DFT results

| formula | space group | system | method | result | expt. |
|---|---|---|---|---|---|
| β-NaS | - | +1.5% (11-20) biaxial strain | DFT (PBEsol) | lattice constant a 4.496 Å; unit-cell edge length c 10.19 Å; ρ 2.076 g cm⁻³; average distance from each atom to its closest neighbor 2.517 Å; shortest S–neighbor distance in the first coordination shell 2.160 Å; longest center-to-vertex distance in the S coordination polyhedron 2.160 Å | unstrained NaS (β, Li2O2 type, P63/mmc): a = 4.494, c = 10.228 Å (X-ray diffraction), density = 2.05 g/cm³ |
| SnZrSrBaO<sub>6</sub> | F-43m, no. 216 | - | r2SCAN meta-GGA | lattice constant a 8.277 Å; ρ 6.218 g cm⁻³; average distance from each atom to its closest neighbor 2.233 Å | - |
| Ir<sub>2</sub>W<sub>3</sub>Ti<sub>3</sub> | Pmm2, no. 25 | -1.2% (001) biaxial strain | r2SCAN meta-GGA | lattice constant a 4.877 Å; lattice constant b 4.980 Å; unit-cell edge length c 5.011 Å; ρ 14.73 g cm⁻³; average distance from each atom to its closest neighbor 2.534 Å; shortest Ti–neighbor distance in the first coordination shell 2.426 Å | - |
| ordered Hf<sub>0.25</sub>Ti<sub>0.75</sub>O<sub>2</sub> | C2/m, no. 12 | - | DFT (PBE) | lattice constant a 9.377 Å; lattice constant b 6.080 Å; unit-cell edge length c 4.707 Å; ρ 5.569 g cm⁻³; average distance from each atom to its closest neighbor 1.974 Å; cell angle beta (conventional cell) 90.42 ° | - |
| Cd<sub>6</sub>S<sub>2</sub>Se<sub>3</sub>Te | P3m1, no. 156 | - | DFT-LDA | lattice constant a 4.231 Å; unit-cell edge length c 20.81 Å; ρ 5.678 g cm⁻³; average distance from each atom to its closest neighbor 2.562 Å | - |
| ordered Sn<sub>0.5</sub>Si<sub>0.5</sub>O<sub>2</sub> | C2, no. 5 | uniaxially strained by -0.8% along [010] | DFT (PBEsol) | lattice constant a 5.263 Å; lattice constant b 9.236 Å; unit-cell edge length c 8.932 Å; ρ 3.225 g cm⁻³; average distance from each atom to its closest neighbor 1.700 Å; shortest Sn–neighbor distance in the first coordination shell 1.916 Å | - |
| ReMoO6 | Imma | at 4.5 GPa | r2SCAN meta-GGA | lattice constant a 7.473 Å; lattice constant b 7.464 Å; unit-cell edge length c 7.632 Å; ρ 5.900 g cm⁻³; average distance from each atom to its closest neighbor 1.819 Å | - |
| cubic perovskite GeTiO<sub>3</sub> | - | - | DFT (PBE) | lattice constant a 3.878 Å; ρ 4.799 g cm⁻³; average distance from each atom to its closest neighbor 2.099 Å | - |
| beta-Sn | I4<sub>1</sub>/amd, no. 141 | +1% (110) biaxial strain | DFT (PBEsol) | lattice constant a 5.832 Å; unit-cell edge length c 3.199 Å; ρ 7.247 g cm⁻³; average distance from each atom to its closest neighbor 3.024 Å; shortest Sn–neighbor distance in the first coordination shell 3.024 Å; longest center-to-vertex distance in the Sn coordination polyhedron 3.199 Å | unstrained Sn (white tin, I41/amd): density = 7.3 g/cm³ (293 K); unstrained Sn (white tin, tetragonal, I41/amd): a = 5.831, c = 3.182 Å |
| Al6Sb5As | Pm | +3% uniaxial strain along [100] | DFT (PBEsol) | lattice constant a 7.677 Å; lattice constant b 4.269 Å; unit-cell edge length c 10.47 Å; ρ 4.092 g cm⁻³; average distance from each atom to its closest neighbor 2.613 Å; shortest Al–neighbor distance in the first coordination shell 2.488 Å | - |
| TlCuO<sub>2</sub> | P4/mmm, no. 123 | at 12 GPa, starting from the P4mm structure | DFT (PBE) | lattice constant a 3.910 Å; unit-cell edge length c 3.181 Å; ρ 10.24 g cm⁻³; average distance from each atom to its closest neighbor 2.096 Å; minimum distance from Cu to any other atom 1.955 Å | - |
| GaAuSeTe | P3m1, no. 156 | under an applied pressure of 2 GPa | DFT (PBE) | lattice constant a 4.316 Å; unit-cell edge length c 6.922 Å; ρ 7.039 g cm⁻³; average distance from each atom to its closest neighbor 2.525 Å | - |
| hexagonal La<sub>2</sub>O<sub>3</sub> | P-3m1, no. 164 | +1% (0001) biaxial strain | DFT (PBE) | lattice constant a 3.977 Å; unit-cell edge length c 6.108 Å; ρ 6.466 g cm⁻³; average distance from each atom to its closest neighbor 2.458 Å; shortest La–neighbor distance in the first coordination shell 2.386 Å; longest center-to-vertex distance in the La coordination polyhedron 2.748 Å | unstrained La2O3 (P-3m1): a = 3.938 Å; unstrained La2O3 (hexagonal, P-3m1): density = 6.565 g/cm³ |
| Hf3ZrSe4Te4 | - | sheet | DFT (PBE) | lattice constant a 7.739 Å; average distance from each atom to its closest neighbor 2.755 Å; vertical height h between the lowest and highest atoms 3.354 Å | - |
| GeSi2N4 | R3m | -1.5% uniaxial strain along [0001] | DFT (PBE) | lattice constant a 5.630 Å; unit-cell edge length c 13.63 Å; ρ 4.920 g cm⁻³; average distance from each atom to its closest neighbor 1.852 Å; shortest Si–neighbor distance in the first coordination shell 1.803 Å; longest center-to-vertex distance in the Si coordination polyhedron 1.939 Å | - |
| ordered W<sub>0.25</sub>Mo<sub>0.75</sub> | P2/m, no. 10 | -1.5% (001) biaxial strain | DFT (PBEsol) | lattice constant a 2.680 Å; lattice constant b 4.372 Å; unit-cell edge length c 5.267 Å; ρ 12.87 g cm⁻³; average distance from each atom to its closest neighbor 2.680 Å; shortest W–neighbor distance in the first coordination shell 2.680 Å | - |
| monoclinic AgO | - | -0.8% (001) biaxial strain | DFT (PBE) | lattice constant a 5.633 Å; lattice constant b 3.725 Å; unit-cell edge length c 5.602 Å; ρ 7.246 g cm⁻³; average distance from each atom to its closest neighbor 2.076 Å; shortest Ag–neighbor distance in the first coordination shell 2.056 Å | unstrained AgO (P21/c): density = 7.44 g/cm³ (298 K) |
| ordered Sc<sub>0.25</sub>Ga<sub>0.5</sub>Al<sub>0.25</sub>N | P-42m, no. 111 | under an applied pressure of 4 GPa | DFT (PBEsol) | lattice constant a 4.548 Å; unit-cell edge length c 4.480 Å; ρ 4.792 g cm⁻³; average distance from each atom to its closest neighbor 1.928 Å; shortest Ga–neighbor distance in the first coordination shell 1.953 Å; longest center-to-vertex distance in the Ga coordination polyhedron 1.953 Å | - |
| ordered Hf<sub>0.5</sub>Zr<sub>0.5</sub>O<sub>2</sub> | P-4m2, no. 115 | uniaxially strained by +0.8% along [110] | DFT (PBE) | lattice constant a 3.616 Å; unit-cell edge length c 5.249 Å; ρ 8.073 g cm⁻³; average distance from each atom to its closest neighbor 2.074 Å; shortest O–neighbor distance in the first coordination shell 2.069 Å; longest center-to-vertex distance in the O coordination polyhedron 2.080 Å | - |
| AlIn<sub>5</sub>P<sub>6</sub> | Pm, no. 6 | -2% (001) biaxial strain | DFT (PBE) | lattice constant a 7.055 Å; lattice constant b 4.075 Å; unit-cell edge length c 10.30 Å; ρ 4.413 g cm⁻³; average distance from each atom to its closest neighbor 2.487 Å; shortest In–neighbor distance in the first coordination shell 2.521 Å | - |
| SnHgCu<sub>2</sub>Se<sub>4</sub> | I-4, no. 82 | +1% (001) biaxial strain | DFT (PBE) | lattice constant a 5.939 Å; unit-cell edge length c 11.70 Å; ρ 6.132 g cm⁻³; average distance from each atom to its closest neighbor 2.499 Å; shortest Cu–neighbor distance in the first coordination shell 2.434 Å; longest center-to-vertex distance in the Cu coordination polyhedron 2.461 Å | unstrained SnHgCu2Se4 (tetragonal, I-42m): density = 6.514 g/cm³ (calculated from X-ray lattice parameters) |
| ordered Zr<sub>0.5</sub>Ti<sub>0.5</sub>GeSi | F222, no. 22 | - | DFT (PBE) | lattice constant a 5.081 Å; lattice constant b 8.679 Å; unit-cell edge length c 8.918 Å; ρ 5.751 g cm⁻³; average distance from each atom to its closest neighbor 2.655 Å | - |
| ZrCl<sub>4</sub> | P2/c, no. 13 | -1.2% (001) biaxial strain | PBE+D3(BJ) | lattice constant a 6.249 Å; lattice constant b 7.318 Å; unit-cell edge length c 6.220 Å; ρ 2.859 g cm⁻³; average distance from each atom to its closest neighbor 2.395 Å; shortest Zr–neighbor distance in the first coordination shell 2.325 Å | ZrCl4 (P2/c): a = 6.361, b = 7.407, c = 6.256 Å (X-ray diffraction, on the paper's own axes); unstrained ZrCl4 (monoclinic, P2/c): density = 2.803 g/cm³ (288 K) |
| ordered YIn<sub>0.5</sub>Ga<sub>0.5</sub>O<sub>3</sub> | P-6m2, no. 187 | under an applied pressure of 4 GPa | DFT (PBEsol) | lattice constant a 3.559 Å; unit-cell edge length c 11.70 Å; ρ 5.930 g cm⁻³; average distance from each atom to its closest neighbor 2.042 Å; shortest Y–neighbor distance in the first coordination shell 2.255 Å; longest center-to-vertex distance in the Y coordination polyhedron 2.274 Å | - |